DFT results

[PET-MAD-S 1.6 (machine-learned potential)] Zr3BC2 (I4/mmm), external pressure of 16 GPa: volume = 12.6 Å³ per atom
[PET-MAD-S 1.6 (machine-learned potential)] ScGaAl2N4 (Pm), ε_biax = -0.8% in the (001) plane: volume = 11.5 Å³ per atom
[DFT-LDA] alpha-quartz GeO2 (P3121): volume = 12.9 Å³ per atom [measured: volume = 13.54 Å³/atom (298 K, diffraction)]
[PET-MAD-S 1.6 (machine-learned potential)] cesium hexachlorogermanate (Fm-3m), ε_biax = -1.5% in the (001) plane: volume = 30.1 Å³ per atom [measured: unstrained Cs2GeCl6 (Fm-3m): volume = 29.56 Å³/atom (diffraction)]